DFT results

Task: estimate the DFT (PBEsol) result for ordered Ta₀.₅Nb₀.₅S₄ (#89) (+3.6% shear, axes [100] and [001]).
Answer: density of electronic states g(E) within roughly 0.2 eV on either side of the Fermi level 0.247 states/eV per atom, ΔE vs. the undeformed cell 3.113 meV atom⁻¹ and shear stress 1.528 GPa

Q: What does DFT (PBE) give for willemite-II Si3N4 (I-43d) (+3.38% shear strain between [001] and [110])?
A: The lowest optical-branch frequency at the BZ center (negative for an imaginary mode) is 274.6 cm⁻¹, the direction-averaged optical dielectric constant is 4.703 and the directionally averaged long-wavelength refractive index is 2.168.
As measured, unstrained Si3N4 (P63/m) has an electronic permittivity of 4. As measured, unstrained Si3N4 (amorphous) has a refractive index of 2.05.